First-principles data

Q: What does PBE give for TiNbGa2 [Pmmm]?
A: The average DOS within approximately ±0.2 eV of the Fermi level is 0.537 states/eV per atom and the ⟨vF⟩ is 4.534 10⁵ m/s.

Task: estimate the revPBE result for SnGeS2 [Cm].
Answer: CBM effective mass 0.26 m_e

Q: What does PBEsol give for EuScMn4P4 [P2/m] (+1.6% uniaxial strain along [010])?
A: The volume per atom is 15.5 A^3/atom.

Q: What does LAK give for Mo3Ag [P2/m] (remark: doubtful: it includes the strain energy of another functional's geometry)?
A: The formation energy per atom is 0.48 eV per atom.

Task: estimate the rigid-ion Morse (force field) result for Mg3Zn5O8 [Imm2] (+1.5% biaxial strain in the (010) plane, other dimensions held).
Answer: E_strain 5.221 meV atom⁻¹ and average in-plane stress (tensile positive) 4.359 GPa

Task: estimate the PBE result for PbBi [P-6m2].
Answer: average DOS within approximately ±0.2 eV of the Fermi level 0.587 states/eV per atom and ⟨vF⟩ 10.91 10⁵ m/s

Q: What does PW91 give for MgHg4S4Se [R3m]?
A: The volume per atom is 26.9 A^3/atom.

Task: estimate the GFN1-xTB (tight binding) result for NbMoSe4 [P-6m2] (+1.5% biaxial strain in the (0001) plane) (remark: doubtful: it relaxed to a cell whose proportions differ from the given one's by over 8%).
Answer: volume per atom 19.3 A^3/atom

Q: What does PBE+D3(BJ) give for In2Ga2SSe3 [P3m1]?
A: The formation energy per atom is -0.52 eV per atom.

Q: What does PBEsol give for vacancy-ordered double perovskite rubidium hexabromostannate(IV)?
A: The density ρ is 4.256 g/cm³, the average nearest-neighbor distance is 2.871 Å, the lattice parameter along the a axis is 10.63 Å and the average of the 12 shortest interatomic distances from the Rb site is 3.758 Å.
When it is measured, a = 10.6 Å (J1_1 (K2PtCl6 type), diffraction).

Q: What does PET-OMat-S (machine-learned potential) give for HfMoO5 [C2/m] (-2.4% uniaxial strain along [100], other dimensions held) (remark: without LO-TO splitting)?
A: The highest-frequency Γ mode without LO–TO splitting is 931 1/cm.

Task: estimate the PBEsol result for VPtSi [F-43m] (on the lattice of VNiSi).
Answer: average DOS within approximately ±0.2 eV of the Fermi level 0.712 states/eV per atom, ⟨vF⟩ 2.304 10⁵ m/s, spin polarization ratio near the Fermi energy 44.36 % and max. atomic spin moment ms 0.771 μ_B

Task: estimate the PBE+D3(BJ) result for InGa3TeSe3 [P3m1] (+1.2% shear strain between [1-100] and [11-20]).
Answer: average nearest-neighbor distance 2.540 Å, shortest Te–neighbor distance in the first coordination shell 2.632 Å and maximum first-shell Te–neighbour separation r_max 2.636 Å

Q: What does AM05 give for HfAuGa [P-6m2]?
A: The average DOS within approximately ±0.4 eV of the Fermi level is 0.481 states/eV per atom.

Q: What does revPBE give for MoNiP2 [P-3m1] (+1.6% biaxial strain in the (0001) plane)?
A: The average DOS within approximately ±0.2 eV of the Fermi level is 0.289 states/eV per atom.

Task: estimate the PBE result for Cs4PbCl6 [R-3c].
Answer: lattice parameter along the a axis 13.46 Å, lattice parameter c 16.82 Å, density ρ 3.590 g/cm³, average nearest-neighbor distance 3.162 Å, shortest Pb–neighbor distance in the first coordination shell 2.923 Å and maximum first-shell Pb–neighbour separation r_max 2.923 Å
When it is measured, a = 13.154, c = 16.599 Å (trigonal phase I, single crystal, 300 K, hexagonal setting, single-crystal X-ray diffraction).

Q: What does PBEsol give for K2PdC2 [P-3m1] (on the lattice of Rb2PdC2) (remark: without LO-TO splitting)?
A: The highest-frequency Γ mode without LO–TO splitting is 1808 1/cm.
Measurements on unstrained K2PdC2 (P-3m1) find a highest zone-centre phonon of 1850 cm⁻¹ (powder, Raman).

Task: estimate the PBEsol result for TiNbO4 [I-4m2] (+1.12% shear strain between [100] and [001]).
Answer: average nearest-neighbor distance 1.984 Å, shortest Ti–neighbor distance in the first coordination shell 1.979 Å and maximum first-shell Ti–neighbour separation r_max 2.008 Å

Task: estimate the GFN1-xTB (tight binding) result for GeC7 [P-6m2].
Answer: calculated band-gap energy 0.00 eV

Q: What does PBEsol give for LiZr2S4 [C2/m] (-2.4% biaxial strain in the (100) plane)?
A: The volume per atom is 18.9 A^3/atom.

Task: estimate the PBEsol result for HfTiZr2O8 [P-1].
Answer: volume per atom 12.0 A^3/atom

Q: What does PW91 give for Fe3Ni [Pm-3m] (remark: doubtful)?
A: The volume per atom is 10.5 A^3/atom.

Q: What does PBE+D3(BJ) give for GaBNAs [P-6m2]?
A: The volume per atom is 16.8 A^3/atom.

Q: What does WC give for Hf2TiN3 [P-3m1] (-1.5% biaxial strain in the (0001) plane)?
A: The average DOS within approximately ±0.2 eV of the Fermi level is 0.329 states/eV per atom.